Simulation summary

We ran GLLB-SC on NaAg2AlCl6 in R3 (+2.4% biaxial strain in the (10-10) plane) and found that its computed band-gap energy is 5.14 eV.
When YScO₃ (yttrium orthoscandate) in Pnma is calculated with HSE12s, the computed band-gap energy is 6.69 eV. When YScO3 (phase not stated) is measured, the band gap is 5.8 eV (film, co-sputtered on Ge).
When ZrHf₂Se₆ in R3̄ is calculated with HSE06+D3, the computed band-gap energy is 1.09 eV.
When In3Al2P2N2As in Pm (+2% uniaxial strain along [001]) is calculated with HSE06 hybrid DFT, the computed band-gap energy is 0.00 eV.
When ordered InSe₁.₂₅S₀.₇₅ in Cm (Cm atomic arrangement with 40% mixed pairs) is calculated with rVV10, the computed band-gap energy is 0.00 eV.
When ordered Zn₀.₂₅Cd₀.₇₅S in Pm is calculated with HSE06 hybrid DFT, the computed band-gap energy is 2.36 eV.
We ran PBEsol+D3 on BAl₃P₃As in P3m1 and found that its computed band-gap energy is 0.39 eV.
We ran HSE06 hybrid DFT on AuAgNi₆ in P4/mmm (spin-paired calculation) and found that its computed band-gap energy is 0.00 eV.
We ran evGW0@r2SCAN on Ag₄C₄N₄Te₃S in Pm (biaxially strained by +1.5% in the (001) plane) and found that its computed band-gap energy is 3.05 eV.
We ran HSE06 hybrid DFT on GaZnNO in Pca2₁ (uniaxially strained by +1.5% along [100]) and found that its computed band-gap energy is 2.62 eV.
When In₂AuNi₃ in P6/mmm (biaxially strained by -0.8% in the (0001) plane) is calculated with DFT-LDA, the computed band-gap energy is 0.00 eV.
We ran HSE06 hybrid DFT on Cu₂GeS₃ (copper germanium sulphide) in Cm (Cm ordering) and found that its computed band-gap energy is 0.00 eV. In the lab, Cu2GeS3 (Cc) shows a band gap of 1.59 eV (exciton photoluminescence).